t-ZrO$_2$, +2.4% biaxial strain in the (001) plane
functional: rigid-ion Morse (force field)
remark: doubtful; without LO-TO splitting
highest zone-center phonon: 725 cm⁻¹
expt.: unstrained ZrO2 (tetragonal, P42/nmc): highest zone-centre phonon = 648 cm⁻¹ (powder, Raman spectroscopy)

SnPbSi$_6$ in R3m, rhombohedral
functional: PET-OMat-S (machine-learned potential)
remark: without LO-TO splitting
highest zone-center phonon: 436 cm⁻¹

ordered Mg$_{0.5}$Zn$_{0.5}$O in P4/mmm, tetragonal
functional: LAK
remark: doubtful; without LO-TO splitting
highest zone-center phonon: 523 cm⁻¹

TiIr2Al in P4/mmm
functional: DFT (LDA)
remark: without LO-TO splitting
highest zone-center phonon: 337 cm⁻¹

ordered Sn$_{0.625}$Si$_{0.375}$ in P3m1, trigonal
functional: SevenNet-l3i5 (machine-learned potential)
remark: without LO-TO splitting
highest zone-center phonon: 378 cm⁻¹

greenockite (CdS)
functional: DFT-r2SCAN
remark: without LO-TO splitting
highest zone-center phonon: 297 cm⁻¹
expt.: CdS (F-43m): highest zone-centre phonon = 246 cm⁻¹ (film, 4.1 nm, 100 K, in situ resonant Raman)

B2 MgTl
functional: PET-MAD-S 1.6 (machine-learned potential)
remark: without LO-TO splitting
highest zone-center phonon: 147 cm⁻¹

ordered Mg$_{0.75}$Zn$_{0.25}$O in Cmmm, orthorhombic, -2.4% uniaxial strain along [010]
functional: PET-OMat-S (machine-learned potential)
remark: without LO-TO splitting
highest zone-center phonon: 560 cm⁻¹

AgAl in R$\bar{3}$m, rhombohedral
functional: DFT-PBEsol
remark: without LO-TO splitting
highest zone-center phonon: 260 cm⁻¹

rock-salt LaP in Fm-3m, -1.5% biaxial strain in the (001) plane
functional: DFT-PBEsol
remark: without LO-TO splitting
highest zone-center phonon: 194 cm⁻¹

ordered LaAl$_{0.5}$Ga$_{0.5}$S$_3$ in P4/mmm, tetragonal
functional: MACE-MPA-0 (machine-learned potential)
remark: without LO-TO splitting
highest zone-center phonon: 389 cm⁻¹

CsN$_2$ in I4/mmm, tetragonal
functional: DFT (LDA)
remark: without LO-TO splitting
highest zone-center phonon: 1952 cm⁻¹

LaScAlN$_3$ in I4mm, tetragonal
functional: PET-OMat-S (machine-learned potential)
remark: without LO-TO splitting
highest zone-center phonon: 757 cm⁻¹

Ba$_3$ZrSn$_2$O$_9$ in P4/mmm, tetragonal, +2.4% biaxial strain in the (001) plane
functional: DFT-PBE
remark: without LO-TO splitting
highest zone-center phonon: 713 cm⁻¹

ScRh3C in Pm-3m
functional: DFT-PBEsol
remark: without LO-TO splitting
highest zone-center phonon: 450 cm⁻¹

Pb$_3$C$_2$Ge in I$\bar{4}$m2, tetragonal
functional: DFT (LDA)
remark: without LO-TO splitting
highest zone-center phonon: 507 cm⁻¹

TaSe$_2$, 2D form, -0.75% uniaxial strain along a shortest lattice vector
functional: MACE-MPA-0 (machine-learned potential)
remark: without LO-TO splitting
highest zone-center phonon: 248 cm⁻¹

SnSeTe in P63mc, on the lattice of MoSeTe
functional: rev-vdW-DF2
remark: without LO-TO splitting
highest zone-center phonon: 161 cm⁻¹

Ca$_2$NF in P$\bar{3}$m1, trigonal
functional: SevenNet-0+D3(BJ) (machine-learned potential)
remark: without LO-TO splitting
highest zone-center phonon: 499 cm⁻¹

PdCoGeSi in Pmn21
functional: PET-OMat-S (machine-learned potential)
remark: without LO-TO splitting
highest zone-center phonon: 347 cm⁻¹

MnVC$_2$ in Amm2, orthorhombic
functional: PET-OMat-S (machine-learned potential)
remark: without LO-TO splitting
highest zone-center phonon: 794 cm⁻¹

SbBPAs in R3m
functional: DFT-PBEsol
remark: without LO-TO splitting
highest zone-center phonon: 608 cm⁻¹

Mn$_3$PtCo$_2$Sb$_3$ in P3m1, trigonal
functional: PET-OMat-S (machine-learned potential)
remark: without LO-TO splitting
highest zone-center phonon: 238 cm⁻¹

alpha-cadmium(II) sulfate, +3% biaxial strain in the (001) plane, other dimensions held
functional: DFT-PBE
remark: without LO-TO splitting
highest zone-center phonon: 1081 cm⁻¹

L12 PtNi3 in Pm-3m, at 2 GPa
functional: DFT-PBE
remark: without LO-TO splitting
highest zone-center phonon: 253 cm⁻¹

BaAlGe in P-6m2
functional: DFT-PBEsol
remark: without LO-TO splitting
highest zone-center phonon: 341 cm⁻¹

MoAl in Cmmm, orthorhombic, +4.5% uniaxial strain along [100], other dimensions held
functional: DFT-r2SCAN
remark: without LO-TO splitting
highest zone-center phonon: 338 cm⁻¹

CdMnZnS$_3$ in Imm2, orthorhombic
functional: PET-OMat-S (machine-learned potential)
remark: not the ground state; without LO-TO splitting
highest zone-center phonon: 302 cm⁻¹

Cs2NaAlCl6 in Fm-3m
functional: DFT-PBEsol
remark: without LO-TO splitting
highest zone-center phonon: 337 cm⁻¹

BaGaGeH in P3m1, +4.5% biaxial strain in the (11-20) plane
functional: DFT-PBE
remark: without LO-TO splitting
highest zone-center phonon: 1037 cm⁻¹

ordered In$_{0.75}$Al$_{0.25}$P$_{0.25}$As$_{0.75}$ in P3m1, trigonal
functional: DFT-PBEsol
remark: without LO-TO splitting
highest zone-center phonon: 410 cm⁻¹

ordered Al$_{0.5}$In$_{0.5}$Sb in P$\bar{4}$m2, tetragonal, +0.75% uniaxial strain along [001]
functional: DFT (LDA)
remark: without LO-TO splitting
highest zone-center phonon: 313 cm⁻¹